First-principles data

| Crystal | Space group | System | lab value | Functional | Remark | Result |
|---|---|---|---|---|---|---|
| MoSe2 | - | 2D form, ε_biax = +1% in plane | - | PBE | without LO-TO splitting | highest optical phonon frequency at Γ 341 cm-1 |
| tetragonal HfGeSi4N8 | #82 | - | - | PBE0 | - | calculated Eg 4.43 eV |
| KBiHf2O6 | Pmm2 | +3% uniaxial strain along [010], other dimensions held | - | SCAN | doubtful | CBM effective mass 1.22 mₑ |
| tetragonal Au4Cr | #87 | spin-unpolarized | - | rSCAN | doubtful | average DOS within approximately ±0.4 eV of the Fermi level 1.367 states/eV per atom |
| cubic LiAgPd2 | #225 | - | - | PET-OMat-S (machine-learned potential) | - | softest optical mode frequency at q = 0 (negative if unstable) 116.2 cm-1 |
| inverse perovskite PbCa3O | - | at p = 1 GPa | PbCa3O (Pm-3m) at ambient pressure: volume = 22.77 Å³/atom (diffraction) | RPBE+D3 | - | volume 23.2 A^3/atom |
| YScTa2O8 | P2 | +1% biaxial strain in the (001) plane | - | PBEsol | - | volume 12.2 A^3/atom |
| rhombohedral Ta3RuO8 | #148 | in the RuIr3O8 lattice | - | r2SCAN | doubtful: the average over energy may be far from the value at the Fermi level itself, and can even change the other way | average DOS within approximately ±0.4 eV of the Fermi level 0.273 states/eV per atom |
| NbW | Cmmm | at 3 GPa | - | PBE | - | volume 16.7 A^3/atom |
| 4H-SiC | #186 | - | SiC (3C (zinc blende), F-43m): highest zone-centre phonon = 797.5 cm⁻¹ (292 K, FTIR reflectance) | Tersoff (force field) | without LO-TO splitting | highest optical phonon frequency at Γ 974 cm-1 |
| monoclinic K2TeCl6 | - | - | - | LDA | - | CBM effective mass 1.00 mₑ |
| orthorhombic AlGa2AsSb2 | #44 | shear strain of +4.5% between the [001] and [100] directions | - | GW (G0W0 from PBE) | doubtful: the gap is so narrow that the bands may be crossed or inverted | calculated direct band gap 0.112 eV |
| cubic Nb3As | #223 | shear strain of +3.38% between the [001] and [110] directions | - | PBEsol | - | strain-induced change in total energy 5.317 meV/atom; stress in shear 3.017 GPa |
| RuAl | Pm-3m | on the lattice of CoAl | - | PBEsol | - | mean nearest-neighbor separation 2.445 Å; mean distance between the ruthenium site and the 8 closest atoms 2.445 Å |
| CdI2-type RhTe2 | - | - | RhTe2 (Pa-3): volume = 22.27 Å³/atom (diffraction) | PBE | - | volume 26.2 A^3/atom |
| rhombohedral Ga2S3 | #167 | in the In2S3 lattice | - | PBE | doubtful | average DOS within approximately ±0.2 eV of the Fermi level 0.035 states/eV per atom |
| cubic CoVSi | #216 | - | CoVSi (Pnma): volume = 12.23 Å³/atom (293 K, diffraction) | PBE | - | volume 13.2 A^3/atom |
| rhombohedral TaLaBa2O6 | #148 | - | - | r2SCAN | - | softest optical mode frequency at q = 0 (negative if unstable) 31.31 cm-1 |
| cubic SnSe2O6 | #205 | - | - | PBEsol | - | formation energy per atom -1.09 eV atom⁻¹ |
| triclinic ordered Sc0.5Al0.25Ga0.25N | #2 | P-1 ordered phase, 60% dissimilar pairs | - | AM05 | - | calculated Eg 0.93 eV |
| rhombohedral ordered In0.4Ga0.4Al0.2As | #160 | (0001)-plane biaxial strain: +3% | - | GFN1-xTB (tight binding) | - | strain-induced change in total energy 12.89 meV/atom; average in-plane stress (σxx + σyy)/2 (tensile > 0) 2.730 GPa |
| TiFeO3 | R3c | - | - | rSCAN | - | magnetic moment per atom 0.80 μ_B/atom |
| hexagonal AlCdTi4C2 | #187 | - | - | PBE | - | volume 14.6 A^3/atom |
| monoclinic AlGa3Sc3N7 | #8 | - | - | PET-MAD-S 1.6 (machine-learned potential) | - | softest optical mode frequency at q = 0 (negative if unstable) 82.31 cm-1 |